Simulation summary

According to r²SCAN, MoReSe3Te in No. 156 (under 3 GPa) has a net spin moment of 0.16 Bohr magnetons per atom. According to PBE, AuBi4 in No. 68 (using the AuSn4 cell parameters) (remark: doubtful) has a N(E) within ~0.2 eV of EF of 0.492 states/eV per atom. According to rSCAN, SbTaO4 in Pmn21 has a calculated bandgap energy of 2.32 eV. In experiments on SbTaO4 (Pna21), the band gap is 3.7 eV (powder, diffuse reflectance). At the r²SCAN+D3(BJ) level, HfTiSe4 in No. 164 (+3% uniaxial strain parallel to [11-20]) shows a strain energy of 7.041 meV atom⁻¹ and a σ (uniaxial, tension positive) of 3.242 GPa. At the HSE06@PBE level, LuGa2AlO6 in No. 8 (remark: doubtful: the pseudopotential, basis or grid may have caused an error) shows a calculated smallest valence-to-conduction band gap at the same k-point of 5.076 eV. According to PBEsol, TiMoAlC in P-3m1 (+1% biaxial strain in the (0001) plane) has a lowest zone-centre optic mode frequency (negative when imaginary) of 94.58 cm^-1. According to LAK, Hf2Nb3N5 in No. 166 has a N(E) within ~0.2 eV of EF of 0.385 states/eV per atom. At the LDA level, GeBi2Se2Te2 in No. 166 shows a cell volume per atom of 27.6 Å^3/atom. According to PBE, TiYSc2O6 in R32 (at 10 GPa) has a net spin moment of 0.10 Bohr magnetons per atom. At the GW (G₀W₀@LDA) level, HfPtS4 in No. 10 (remark: doubtful: the step to a band edge, which was taken from another method's bands, may not hold here) shows a calculated smallest valence-to-conduction band gap at the same k-point of 1.421 eV. At the PBE+rVV10L level, TiSnS4 in No. 156 shows an average electron effective mass of 0.76 m_e. According to LDA, BaAg2SnS4 in I222 (+0.5% biaxial strain in the (001) plane) has a calculated smallest valence-to-conduction band gap at the same k-point of 0.886 eV. At the r²SCAN level, TiTaVSi6 in No. 3 (biaxially strained by +2% in the (100) plane) (remark: doubtful) shows a strain energy of 15.06 meV atom⁻¹. At the PBEsol level, CdZn2SeTe2 in No. 8 shows an orientationally averaged effective hole mass (harmonic average) of 0.167 m_e. According to PBEsol, Ag5CuSn2 in Pmm2 (-1% biaxial strain in the (100) plane) has a longest center-to-vertex distance in the Sn coordination polyhedron of 2.953 angstrom and a strain perpendicular to the (100) plane of 1.021 %. According to MACE-MPA-0 (machine-learned potential), FePI in Pmn21 (+2% uniaxial strain along [010], other dimensions held) (remark: doubtful: it relaxed to a cell whose proportions differ from the given one's by over 8%) has a strain energy of 2.196 meV atom⁻¹ and a σ (uniaxial, tension positive) of 1.773 GPa. According to RPBE+SOC, germanium antimonide in No. 225 (biaxially strained by +3% in the (001) plane) (remark: doubtful: it includes the strain energy of another functional's geometry) has a strain energy of 7.299 meV atom⁻¹. At the HSE06 level, SrMn2As2 in No. 164 ((11-20)-layered antiferromagnetic order) shows a largest atomic spin magnetic moment of 4.216 μB. In experiments on SrMn2As2 (trigonal CaAl2Si2-type, P-3m1), the ordered moment is 3.6 μB (for Mn, neutron diffraction). According to PBE, Ni6InSn in No. 123 has a density of 9.340 g/cm3, a mean nearest-neighbour (NN) spacing of 2.632 angstrom, a lattice constant a of 3.735 angstrom, a c-axis length of 7.465 angstrom and an average distance from the Ni site to its 12 nearest neighbors of 2.640 angstrom. According to r²SCAN, Ca4Cl5F3 in No. 215 has a calculated bandgap energy of 5.78 eV. At the PBE level, LiRh3 in No. 44 (biaxially strained by -0.8% in the (100) plane) shows a longest center-to-vertex distance in the Rh coordination polyhedron of 2.720 angstrom and a strain perpendicular to the (100) plane of 0.502 %. At the GFN1-xTB (tight binding) level, W4S3Se5 in No. 156 shows an average electron effective mass of 0.77 m_e. According to MACE-MPA-0 (machine-learned potential), CoPtSi2 in P21 has an incompressibility of 207 GPa. At the PET-OMat-S (machine-learned potential) level, HfPtSi in No. 216 shows a longitudinal sound velocity vl (polycrystalline) of 4.847 km/s, an aggregate shear-wave velocity VS of 2.510 km/s and a Debye temperature (elastic) of 314.4 K. According to r²SCAN, BST50 in No. 8 (+4.5% [100]/[010] shear strain) has a strain energy of 3.741 meV atom⁻¹ and a shear stress component of 2.506 GPa. According to PBE, dimolybdenum nitride in No. 164 has a N(E) within ~0.2 eV of EF of 0.742 states/eV per atom and a mean Fermi velocity ⟨vF⟩ of 4.453 10⁵ m/s. According to PBEsol, SnSi2 in P3m1 has a heat of formation of 0.14 eV per atom. At the RPBE level, indium phosphide (biaxially strained by +1.5% in the (001) plane) shows a strain energy of 3.006 meV atom⁻¹ and a mean in-plane stress σ∥ (positive = tensile) of 1.169 GPa. According to PBE+rVV10L, a free-standing 2D crystal of Bi3SbSe2Te4 (under an in-plane biaxial strain of -0.75%) (remark: doubtful) has an IP of 5.62 eV. According to PBE+D3(BJ), GaBNP in P-6m2 (+0.5% biaxial strain in the (0001) plane) has a lattice constant a of 3.217 angstrom, a c-axis length of 6.947 angstrom, a density of 3.348 g/cm3, a mean nearest-neighbour (NN) spacing of 1.857 angstrom, a shortest bond length from B to its first coordination sphere of 1.857 angstrom and a longest center-to-vertex distance in the B coordination polyhedron of 1.857 angstrom. At the PBE level, Tb2Cr2Fe9Rh6 in R-3m shows a heat of formation of -0.10 eV per atom. At the PBE level, CrFeO3 in R3c (+1% biaxial strain in the (0001) plane) shows a cell volume per atom of 10.0 Å^3/atom.